Simulation summary

Q: What does r2SCAN+D3(BJ)-ATM give for Al7GaN4Sb4 in No. 160?
A: The density of states within about 0.4 eV of the Fermi level is 0.266 states/eV per atom.

Q: What does DFT (LDA) give for YB2C2 in No. 140?
A: The calculated band gap is 0.00 eV.
When YB2C2 (P4/mbm) is measured, the band gap is 0 eV (a metal, no gap).

Q: What does LAK give for PbLi2GeS3Se in No. 8 (-2% biaxial strain in the (010) plane)?
A: The calculated band gap is 2.68 eV.

Q: What does SG4 give for InAlS2 in C2/c (remark: doubtful: the gap is so narrow that the bands may be inverted)?
A: The electron effective mass is 0.17 m_e.

Task: estimate the DFT-r2SCAN result for TiCs2Br5I in No. 107 (+1% biaxial strain in the (110) plane).
Answer: lowest optical phonon at the zone centre (negative if imaginary) 27.02 cm⁻¹, mean electronic relative permittivity 3.688 and long-wavelength refractive index (mean over directions) 1.921

Task: estimate the DFT-HSE06 result for ordered MgTe0.25Se0.75 in No. 186.
Answer: calculated band gap 3.39 eV

Q: What does DFT-HSE06 give for LaRu2SiAs in I4mm?
A: The density of states within about 0.2 eV of the Fermi level is 0.330 states/eV per atom, the shear modulus (Hill average) is 93.91 GPa, the Young's modulus (Hill average) is 229.3 GPa, the elastic constant C11 is 295.2 GPa, the elastic constant C12 is 106.6 GPa and the elastic constant C13 is 75.58 GPa.

Task: estimate the DFT-PBEsol result for AlCuLa in No. 189.
Answer: lowest optical phonon at the zone centre (negative if imaginary) 78.64 cm⁻¹, resistivity from phonons at 300 K (in the basal plane) 148.7 μΩ cm, resistivity from phonons at 300 K (along c) 54.80 μΩ cm, electron-phonon coupling constant λ 0.565 and electrons' mean free path at 300 K 3.327 nm

Task: estimate the DFT-PBEsol result for La2PdPtIn2Ga4 in C222.
Answer: longitudinal speed of sound in a polycrystal 4.159 km/s, transverse speed of sound in a polycrystal 2.201 km/s and elastic Debye temperature 268.1 K

Task: estimate the PET-OMAD-S (machine-learned potential) result for Sn2Ag2Ba in No. 139.
Answer: volume 26.0 Å³/atom
Experimentally, Sn2Ag2Ba (I4/mmm) has a volume of 26.26 Å³/atom (diffraction).

Q: What does DFT-HSE06 give for MoPt in Pmma (+3.6% shear strain between [010] and [001])?
A: The density of states within about 0.2 eV of the Fermi level is 0.403 states/eV per atom, the mean Fermi velocity is 5.758 10⁵ m/s, the energy relative to the unstrained cell is 8.811 meV/atom and the shear stress is 5.198 GPa.

Task: estimate the HLE16 result for Ga4CdP4S in No. 160.
Answer: hole mass (harmonic mean over directions) 0.336 m_e